Formula & Case & Method & Band gap by HSE06 with 10% exact exchange [eV] & observed \\
\hline
FeSi-type RuSi & share: 10 & HSE06 with 10% exact exchange & 0.40 & band gap 0.26 eV (electrical transport) \\